Calculated properties

When FeLiO3 (#148) is calculated with DFT-HSE06, the E_f is -1.27 eV atom⁻¹.

We ran DFT-PBEsol on iron trigallide (#136) (+0.75% strain applied along the [100] axis) and found that its mean atomic volume is 15.6 Å3/atom. When unstrained FeGa3 (P42/mnm) is measured, the volume is 16.12 Å³/atom (diffraction).

When C18H12N4 (#2) (1.5 GPa) is calculated with r2SCAN+D3(BJ)-ATM, the mean atomic volume is 9.6 Å3/atom. Measurements on C18H12N4 (P-1) at ambient pressure find a volume of 11.19 Å³/atom (295 K, diffraction).

We ran DFT-r2SCAN on BaHgSb2 (P4/nmm) and found that its mean atomic volume is 32.4 Å3/atom.